Calculated properties

Cs<sub>2</sub>CuAsF<sub>6</sub> (space group P4/mmm, no. 123) by PBEsol => energy of formation -2.09 eV per atom
HfTaSi2 (space group Immm) by r2SCAN (remark: doubtful: it includes the strain energy of another functional's geometry) => energy of formation -0.34 eV per atom
sulvanite Cu<sub>3</sub>VS<sub>4</sub> (space group P-43m, no. 215) by r2SCAN+D3(BJ)-ATM => energy of formation -0.75 eV per atom
TaSbO<sub>5</sub> (space group Amm2, no. 38) by LDA (remark: doubtful: it includes the strain energy of another functional's geometry) => energy of formation -2.34 eV per atom
Mg2ZrHfO6 (space group P4/mmm) by r2SCAN (remark: doubtful: it includes the strain energy of another functional's geometry) => energy of formation -2.83 eV per atom
Pb<sub>2</sub>OFCl (space group Cmme, no. 67) by SevenNet-l3i5 (machine-learned potential) => energy of formation -1.61 eV per atom
GaBP2 (space group P-4m2) by SevenNet-0 (machine-learned potential) => energy of formation -0.26 eV per atom
LuMnSi<sub>2</sub> (space group Pnma, no. 62) by PBE => energy of formation -0.51 eV per atom
Ba<sub>2</sub>NbTiO<sub>6</sub> (space group P4/mmm, no. 123) by SCAN (remark: doubtful: it includes the strain energy of another functional's geometry) => energy of formation -3.36 eV per atom
ordered In<sub>0.5</sub>Al<sub>0.5</sub>N (space group P3m1, no. 156) by MACE-MPA-0 (machine-learned potential) => energy of formation -0.61 eV per atom
TlGaSeTe (space group R3m, no. 160) by PBE+D3(BJ) => energy of formation -0.22 eV per atom
double perovskite Cs<sub>2</sub>NaLaCl<sub>6</sub> by PET-OMAD-S (machine-learned potential) => energy of formation -2.02 eV per atom [measured: formation enthalpy = -2391 kJ/mol (ideal cryolite (elpasolite), cubic, single crystal, 298 K, solution calorimetry with thermochemical cycle)]
Na<sub>3</sub>V<sub>2</sub>FeO<sub>6</sub> (space group C2/m, no. 12) by PBE+U => energy of formation -2.17 eV per atom
TaWC<sub>2</sub> (space group P-6m2, no. 187) by PET-OMat-S (machine-learned potential) => energy of formation -0.18 eV per atom
MgZn<sub>2</sub>O<sub>3</sub> (space group P3m1, no. 156) by r2SCAN => energy of formation -2.08 eV per atom
BiSc2Ga3N6 (space group P3m1) by PET-MAD-S 1.6 (machine-learned potential) => energy of formation -0.61 eV per atom
RbLiCrO3 (space group Cmcm) by PBE+U => energy of formation -2.03 eV per atom
PdTe<sub>2</sub> (space group P-3m1, no. 164) by LDA (remark: doubtful: it includes the strain energy of another functional's geometry) => energy of formation -0.32 eV per atom [measured: formation enthalpy = -75.75 kJ/mol (298.15 K, solution calorimetry)]
double perovskite MgPb<sub>2</sub>TeO<sub>6</sub> (space group Fm-3m, no. 225) by PBE => energy of formation -1.46 eV per atom
ordered Sc<sub>0.5</sub>Al<sub>0.5</sub>N (space group R-3m, no. 166) by PBE => energy of formation -1.52 eV per atom
AgCuSn (space group I4/mmm, no. 139) by PBEsol => energy of formation 0.01 eV per atom
RbInTe<sub>2</sub> (space group I4/mcm, no. 140) by PBE => energy of formation -0.71 eV per atom
ordered Hg<sub>0.5</sub>Mg<sub>0.5</sub>Te (space group P6<sub>3</sub>mc, no. 186) by MACE-MPA-0 (machine-learned potential) => energy of formation -0.54 eV per atom
ZrWSi (space group P3m1) by SCAN => energy of formation 0.08 eV per atom
MoSeTe (space group P6<sub>3</sub>mc, no. 186) by optB88-vdW => energy of formation -0.40 eV per atom
MoTaW<sub>2</sub> (space group P4/mmm, no. 123) by LDA => energy of formation -0.09 eV per atom
Li<sub>2</sub>Ga (space group P6<sub>3</sub>/mmc, no. 194) by PET-MAD-S 1.6 (machine-learned potential) => energy of formation -0.19 eV per atom [measured: Li2Ga (Cmcm): formation enthalpy = -73.8 kJ/mol (by direct reaction calorimetry)]
Cd<sub>6</sub>Se<sub>5</sub>Te (space group R3, no. 146) by PBE (remark: doubtful: it includes the strain energy of another functional's geometry) => energy of formation -0.58 eV per atom
anatase-type ZrO<sub>2</sub> by PBEsol => energy of formation -3.50 eV per atom [measured: ZrO2 (phase not stated): formation enthalpy = -3.78 eV/atom (298 K)]
ordered Cd<sub>0.4</sub>Hg<sub>0.4</sub>Zn<sub>0.2</sub>Te (space group Imm2, no. 44) by SCAN (remark: doubtful: it includes the strain energy of another functional's geometry) => energy of formation -0.34 eV per atom
ordered CuGa<sub>0.5</sub>Al<sub>0.5</sub>O<sub>2</sub> (space group P2/m, no. 10) by PBEsol (remark: doubtful: it includes the strain energy of another functional's geometry) => energy of formation -1.74 eV per atom
ordered GaTe<sub>0.25</sub>Se<sub>0.75</sub> (space group P-3m1, no. 164), P-3m1 configuration, 17% heteroatomic pairs by PET-MAD-S 1.6 (machine-learned potential) (remark: doubtful: it includes the strain energy of another functional's geometry) => energy of formation -0.61 eV per atom